Simulation summary

| formula | space group | case | experiment | theory | remark | result |
|---|---|---|---|---|---|---|
| ordered Mg0.5Cd0.5Se0.25Te0.75 | Fmm2 | - | - | WC | - | calculated band gap 1.25 eV |
| AlHf2Si2 | Immm | +1.6% biaxial strain in the (010) plane, other dimensions held | - | vdW-DF3-opt2 | - | calculated band gap 0.00 eV |
| InCdRbCl6 | P312 | - | - | GGA-PBEsol | - | elastic constant C33 15.33 GPa; elastic constant C44 6.51 GPa; Poisson's ratio (Hill average) 0.327; longitudinal speed of sound in a polycrystal 2.819 km/s; transverse speed of sound in a polycrystal 1.430 km/s; elastic Debye temperature 151.9 K |
| Ga2InPSb2 | I-4m2 | - | - | GGA-PBEsol | without LO-TO splitting | top optical phonon 303 cm⁻¹ |
| stannite-type copper cadmium tin selenide | - | - | - | GGA-PBEsol | - | lowest optical phonon at the zone centre (negative if imaginary) 45.43 cm⁻¹ |
| AlSiTe3 | C2/m | - | - | rVV10 | - | mean electron mass 0.41 electron masses |
| Nb3Au2 | I4/mmm | - | - | r²SCAN | - | energy of formation -0.20 eV per atom |
| antifluorite dicalcium silicide | - | +4.5% uniaxial strain along [001], other dimensions held | - | PET-MAD-S 1.6 (machine-learned potential) | - | energy relative to the unstrained cell 16.74 meV/atom; uniaxial stress, positive in tension 3.820 GPa |
| NiNbSi2 | P4/nmm | - | - | PBEsol+SOC | - | net moment 0.05 μB per atom |
| Ca2MgSbAs | Cmc21 | - | - | GGA-PBEsol | - | lowest optical phonon at the zone centre (negative if imaginary) 68.29 cm⁻¹ |
| TaWS3Te | P3m1 | +1% uniaxial strain along [1-100] | - | HSE06+D3(BJ) | - | density of states within about 0.2 eV of the Fermi level 0.339 states/eV per atom; energy relative to the unstrained cell 1.262 meV/atom; uniaxial stress, positive in tension 2.175 GPa |
| Sn2PbSi | P3m1 | on the lattice of Sn2GeSi | - | r²SCAN | - | density of states within about 0.2 eV of the Fermi level 0.154 states/eV per atom |
| Li2CsSeCl | I4mm | - | - | HSE06 | - | calculated band gap 4.15 eV |
| InBNAs | R3m | +4.5% shear strain between [1-100] and [0001] | - | GGA-PBEsol | - | density of states within about 0.2 eV of the Fermi level 0.043 states/eV per atom; energy relative to the unstrained cell 4.009 meV/atom; shear stress 1.905 GPa |
| Ta3Nb3S4 | Amm2 | - | - | LDA | doubtful: it includes the strain energy of another functional's geometry | energy of mixing from Nb3S2 and Ta3S2 in the I4/mmm structure 12.98 meV/atom |
| ZrMoS4 | Pmmn | - | - | HSE06 | doubtful | calculated band gap 0.26 eV |
| CdF2 (cadmium fluoride) | P4_2/mnm | - | CdF2 (Fm-3m): refractive index 1.56 (at 589 nm, 298 K) | HSE06+BSE | - | binding energy of the lowest direct exciton 0.811 eV; refractive index at 589 nm with excitons 1.618 |
| Sc2SiTe | R-3m | +1% biaxial strain in the (10-10) plane | - | r²SCAN | without LO-TO splitting | top optical phonon 312 cm⁻¹ |
| NaAsS2 | R-3m | on the lattice of NaAsSe2 | unstrained NaAsS2 (P21/c): band gap 2.23 eV | optB88-vdW | - | calculated smallest direct gap 1.604 eV |
| In4ScLuS8 | C2/m | -2% biaxial strain in the (010) plane | - | HSE06 | - | calculated band gap 0.00 eV |
| SnSTe | P63mc | +2% uniaxial strain along [1-100] | - | r²SCAN+D3(BJ) | - | calculated band gap 0.00 eV |
| Ni3MgS4 | P-43m | +1.5% shear strain between [001] and [110] | - | HSE06 | - | density of states within about 0.2 eV of the Fermi level 0.537 states/eV per atom; energy relative to the unstrained cell 0.120 meV/atom; shear stress 0.170 GPa |
| BiNiLa | F-43m | - | - | HSE06 | - | volume 24.9 Å³ per atom |
| Ir3Rb2CsSe6 | Cm | on the lattice of CsRb2Ir3S6 | - | DD-r²SCANH | - | calculated band gap 2.12 eV |
| Cd2MgSTe2 | I-4m2 | - | - | LDA | - | bulk modulus 50 GPa |
| Bi2ZrSrO8 | C2/m | - | - | r²SCAN+D3(BJ)-ATM | - | hole mass (harmonic mean over directions) 2.522 m_e |
| AuAg3CsRbP2 | Cm | - | - | N12 | doubtful | mean electronic relative permittivity 7.577; long-wavelength refractive index (mean over directions) 2.753 |
| CdMgSSe | Pm | - | - | r²SCAN | - | mean electron mass 0.21 electron masses |
| Ga2CrS4 | P-3m1 | +1.5% biaxial strain in the (0001) plane | - | rVV10 | without LO-TO splitting | top optical phonon 338 cm⁻¹ |
| CsKNa2S2 | P4mm | - | - | GGA-PBEsol | - | static permittivity 10.2 |
| Li3NbO4 (lithium orthoniobate) | I4/mmm | +1.5% biaxial strain in the (110) plane, other dimensions held | - | r²SCAN | - | lowest optical phonon at the zone centre (negative if imaginary) -168.0 cm⁻¹; mean electronic relative permittivity 4.482; long-wavelength refractive index (mean over directions) 2.117 |
| AuNb7 | P4/mmm | at 16 GPa | - | GFN1-xTB (tight binding) | doubtful: it relaxed to a cell whose proportions differ from the given one's by over 8% | lowest optical phonon at the zone centre (negative if imaginary) 79.38 cm⁻¹ |